{"formula": "TaWMo₂", "sg": "C2/m", "xc": "SevenNet-0 (machine-learned potential)", "formation energy [eV per atom]": -0.2}
{"formula": "Hg8SeTe7", "sg": "P3m1", "xc": "r²SCAN", "volume [Å³ per atom]": 35}
{"formula": "CaMnF₆", "sg": "R-3", "case": "+0.5% biaxial strain in the (0001) plane", "xc": "HISS", "theoretical band gap [eV]": 6.8}
{"formula": "TaVSn₂", "sg": "I4mm", "xc": "r²SCAN+SOC", "remark": "doubtful: it includes the strain energy of another functional's geometry", "energy of mixing from VSn and TaSn in the I4/mmm structure [meV/atom]": 17.06}
{"formula": "RuPt₃Ni₂", "sg": "P3m1", "xc": "PBEsol", "theoretical band gap [eV]": 0.0}
{"formula": "defect chalcopyrite cadmium indium telluride", "sg": "I-4", "xc": "PET-OMat-S (machine-learned potential)", "formation energy [eV per atom]": -0.4}
{"formula": "Sc3MgGa2", "sg": "P4/mmm", "xc": "PET-OMAD-S (machine-learned potential)", "volume [Å³ per atom]": 20}
{"formula": "Fe4Al3GaGe4", "sg": "I4mm", "xc": "PET-OMat-S (machine-learned potential)", "remark": "without LO-TO splitting", "highest zone-center phonon frequency [cm⁻¹]": 345}
{"formula": "NiSi2", "sg": "Fm-3m", "case": "-2.25% biaxial strain in the (110) plane, other dimensions held", "xc": "PBEsol", "resistivity at 300 K [μΩ cm]": 11, "measured": "unstrained NiSi2 (Fm-3m): resistivity = 50 μΩ cm (approximate)"}
{"formula": "Hf2GaP", "sg": "Cmcm", "xc": "BEEF-vdW", "density of states within about 0.2 eV of the Fermi level [states/eV per atom]": 0.398}
{"formula": "Ca2GeSe4", "sg": "Ama2", "xc": "DSH", "theoretical band gap [eV]": 3.1}
{"formula": "InAl3S4", "sg": "P63mc", "xc": "r²SCAN+D3(BJ)", "remark": "without LO-TO splitting", "highest zone-center phonon frequency [cm⁻¹]": 491}
{"formula": "Rh2O3(II)-type indium oxide", "xc": "PBEsol", "volume [Å³ per atom]": 12, "measured": "In2O3 (R-3c): volume = 12.61 Å³/atom (diffraction)"}
{"formula": "8H-silicon carbide", "case": "+3% uniaxial strain along [0001]", "xc": "PBEsol", "lowest optical phonon at the zone centre (negative if imaginary) [cm⁻¹]": 107.9, "mean lattice thermal conductivity at 300 K [W/(m K)]": 281.9, "lattice thermal conductivity across the c axis at 300 K [W/(m K)]": 316.8, "lattice thermal conductivity along the c axis at 300 K [W/(m K)]": 212.0, "mean lattice thermal conductivity at 300 K with a single isotope of each element [W/(m K)]": 316.2, "measured": "unstrained SiC (6H, P63mc): thermal conductivity = 490 W/(m K) (single crystal, in the basal plane, 300 K, high purity), thermal conductivity = 273 W/(m K) (single crystal, along c, 300 K, semi-insulating); unstrained SiC (phase not stated): thermal conductivity = 5 W/(cm K) (approximate value)"}
{"formula": "MgZnO2", "sg": "R3m", "case": "at 4 GPa", "xc": "AM05", "static dielectric constant": 7}
{"formula": "TaMo7", "sg": "Im-3m", "xc": "MACE-MPA-0 (machine-learned potential)", "lowest optical phonon at the zone centre (negative if imaginary) [cm⁻¹]": 145.8}